{"compound": "Ga4AsPSb2", "space_group": "No. 6", "system": "point defect Se_P, sublattice concentration 1/4", "method": "r²SCAN", "calculated largest gap near E_F [eV]": 0.309, "calculated energy gap between occupied and unoccupied states [eV]": 0.000}
{"compound": "Mg2GeSiN4", "space_group": "No. 7", "system": "point defect Bi_Ge, sublattice concentration 1/4", "method": "PBE+D3", "calculated largest gap near E_F [eV]": 1.549, "calculated energy gap between occupied and unoccupied states [eV]": 0.170}
{"compound": "GeSi5", "space_group": "No. 2", "method": "GGA-PBEsol", "calculated largest gap near E_F [eV]": 0.472, "calculated energy gap between occupied and unoccupied states [eV]": 0.472}
{"compound": "Hf2N2S", "space_group": "P63/mmc", "system": "As substituting for S, 1 in 6", "method": "GGA-PBEsol", "calculated largest gap near E_F [eV]": 0.684, "calculated energy gap between occupied and unoccupied states [eV]": 0.000}
{"compound": "LiYS2", "space_group": "No. 166", "method": "HSE", "calculated largest gap near E_F [eV]": 2.904, "calculated energy gap between occupied and unoccupied states [eV]": 2.904}
{"compound": "BeZn3S4", "space_group": "No. 160", "method": "HSE06@PBE", "calculated largest gap near E_F [eV]": 3.801, "calculated energy gap between occupied and unoccupied states [eV]": 3.801}
{"compound": "sulvanite-type Cu3TaS4", "space_group": "P-43m", "method": "LAK", "calculated largest gap near E_F [eV]": 2.187, "calculated energy gap between occupied and unoccupied states [eV]": 2.187, "measured": "band gap 2.83 eV (powder, optical spectroscopy)"}
{"compound": "2H-MoSe2", "space_group": "P63/mmc", "system": "Re substituting for Mo, 1 in 8", "method": "r²SCAN", "calculated largest gap near E_F [eV]": 0.726, "calculated energy gap between occupied and unoccupied states [eV]": 0.000, "measured": "undoped MoSe2 (2H, P63/mmc): band gap 1.1 eV (indirect)"}